DFT results

Compound & Symmetry & System & Functional & Remark & Result & observed \\
\hline
GeMgS$_{2}$Se$_{2}$Zn & No. 5 & - & HSE06 & doubtful: it includes the strain energy of another functional's geometry & mixing energy relative to MgZnGeS$_{4}$ and MgZnGeSe$_{4}$ in the I-4 structure 6.033 meV per atom & - \\
rubidium gold germanide (RbAu$_{3}$Ge) & No. 160 & - & HSE06 & - & mean atomic volume 25.0 Å³/atom & - \\
SrMgAgSn2 & I-4m2 & -1.5% uniaxial strain along [001] & GGA-PBEsol & without LO-TO splitting & ω$_{max}$(Γ) 241 cm⁻¹ & - \\
calcium sulfide (CaS$_{3}$) & No. 41 & - & PBEsol+D3(BJ) & - & mean atomic volume 20.3 Å³/atom & - \\
TiTaCr$_{4}$ intermetallic & No. 216 & biaxial ε$_{∥}$ = +2%, (110) plane & optB88-vdW & - & mean atomic volume 13.7 Å³/atom & - \\
barium platinum silicide (BaPtSi$_{3}$) & No. 107 & - & r²SCAN & - & ρ 7.019 g/cm³; mean distance to the closest neighbouring atom 2.653 Å; a-axis length 4.428 Å; lattice parameter c 10.05 Å; mean radius of the first coordination shell around the silicon site 2.539 Å & a = 4.408, c = 10.017 Å (single crystal, single-crystal X-ray diffraction) \\
rubidium gold sulfide (RbAuS$_{2}$) & No. 127 & - & r²SCAN & - & static dielectric constant ε$_{0}$ 8.2 & - \\
ZrV$_{4}$W intermetallic & No. 216 & - & GGA-PBEsol & - & softest optical mode frequency at q = 0 (negative if unstable) 148.5 cm⁻¹; EPC constant λ 1.172; mean free path of electrons at room temperature 1.737 nm & - \\
CsFI & No. 139 & - & GGA-PBEsol & without LO-TO splitting & ω$_{max}$(Γ) 252 cm⁻¹ & - \\
Br$_{2}$IK & No. 194 & - & GGA-PBEsol & - & CBM effective mass 0.69 mₑ & - \\
Hf3TaN3 & R3m & - & HSE06 & - & density of states N(E) averaged over approximately E$_{F}$ ± 0.2 eV 0.257 states/eV per atom & - \\
palladium aluminum oxide (PdAlO$_{2}$) & No. 166 & - & HSE06 & - & formation energy per atom -2.14 eV/atom & - \\
HfTi4VN6 & P4/mmm & - & r²SCAN & - & mean atomic volume 9.8 Å³/atom & - \\
Ge$_{6}$PbSi & No. 82 & - & HSE06 & - & mean atomic volume 24.4 Å³/atom & - \\
Ga$_{4}$SeTe$_{5}$ & No. 166 & using the Sb$_{4}$SeTe$_{5}$ cell parameters & HISS & - & calculated band-gap energy 0.00 eV & - \\
Mn$_{3}$Pd$_{2}$PtNi$_{6}$ intermetallic & No. 12 & - & GGA-PBEsol & - & mixing energy relative to MnPtNi$_{2}$ and MnPdNi$_{2}$ in the P4/mmm structure -2.532 meV per atom; polycrystalline Poisson's ratio ν (Hill average) 0.288; polycrystalline longitudinal sound velocity 5.587 km s⁻¹; v$_{t}$ (polycrystal) 3.049 km s⁻¹; elastic Debye temperature θ$_{D}$ 441.8 K & - \\
lithium niobium bismuth oxide (Li$_{2}$NbBiO$_{6}$) & No. 148 & - & r2SCANh & - & calculated band-gap energy 2.78 eV & - \\
BrI$_{4}$K$_{5}$ & No. 139 & - & PET-MAD-S 1.6 (machine-learned potential) & - & Voigt–Reuss–Hill shear modulus 7.33 GPa; Young's modulus (Voigt–Reuss–Hill average) 18.36 GPa; elastic stiffness coefficient c$_{11}$ 21.70 GPa; elastic stiffness coefficient c$_{12}$ 12.45 GPa; elastic stiffness coefficient c$_{13}$ 2.85 GPa; elastic stiffness coefficient c$_{33}$ 31.81 GPa & - \\
Al$_{2}$AsBP$_{2}$ & No. 156 & +1% (0001) biaxial strain, out-of-plane dimension fixed & WC & - & calculated band-gap energy 1.08 eV & - \\
scandium zirconium nitride (Sc$_{4}$ZrN$_{4}$) & No. 87 & - & SevenNet-0 (machine-learned potential) & - & softest optical mode frequency at q = 0 (negative if unstable) 155.5 cm⁻¹ & - \\
hafnium niobium titanium nitride (HfNbTi$_{2}$N$_{2}$) & No. 6 & - & PET-MAD-S 1.6 (machine-learned potential) & - & Voigt–Reuss–Hill shear modulus 110.5 GPa; Young's modulus (Voigt–Reuss–Hill average) 276.8 GPa; polycrystalline Poisson's ratio ν (Hill average) 0.253; polycrystalline longitudinal sound velocity 6.356 km s⁻¹; v$_{t}$ (polycrystal) 3.657 km s⁻¹; elastic Debye temperature θ$_{D}$ 511.2 K & - \\
Fe$_{2}$O$_{7}$Sb$_{2}$ & No. 12 & - & HSE06 & not the ground state & magnetic moment 0.73 μ_B/atom & - \\
lanthanum gallium cobalt oxide (La$_{2}$GaCoO$_{6}$) & No. 148 & - & PET-OMat-S (machine-learned potential) & - & softest optical mode frequency at q = 0 (negative if unstable) 70.30 cm⁻¹ & - \\
strontium tin oxide (Sr$_{6}$SnO$_{8}$) & No. 225 & - & rigid-ion Morse (force field) & - & bulk modulus B 72 GPa & - \\
TaMoVCrC2 & P4mm & - & MACE-MPA-0 (machine-learned potential) & without LO-TO splitting & ω$_{max}$(Γ) 662 cm⁻¹ & - \\
V$_{5}$Ni intermetallic & No. 65 & - & GGA-PBEsol & - & density of states N(E) averaged over approximately E$_{F}$ ± 0.2 eV 1.135 states/eV per atom; Voigt–Reuss–Hill shear modulus 62.05 GPa; Young's modulus (Voigt–Reuss–Hill average) 169.2 GPa; polycrystalline Poisson's ratio ν (Hill average) 0.363; polycrystalline longitudinal sound velocity 6.435 km s⁻¹; v$_{t}$ (polycrystal) 2.982 km s⁻¹ & - \\
SiO2 & R32 & at 5 GPa & OFR2 & - & mean atomic volume 14.6 Å³/atom & SiO2 (P3121) at ambient pressure: volume = 12.58 Å³/atom (diffraction) \\
CsK3AuCl3 & Pm-3m & -3% biaxial strain in the (111) plane & SCAN+rVV10 & - & E(ε) − E(0) 4.250 meV per atom; average in-plane stress (tensile positive) -0.620 GPa & - \\
barium lead selenide (BaPb$_{3}$Se$_{4}$) & No. 65 & - & LDA & - & formation energy per atom -0.91 eV/atom & - \\
CNTa$_{4}$ & No. 164 & - & GGA-PBEsol & - & ρ(300 K) 16.5 μΩ·cm & - \\
Cu2GeSeTe2 & Cmc21 & - & PET-OMat-S (machine-learned potential) & - & bulk modulus B 52 GPa & - \\
barium yttrium potassium sulfide (Ba$_{2}$YK$_{5}$S$_{6}$) & No. 12 & - & GGA-PBEsol & - & formation energy per atom -1.44 eV/atom & - \\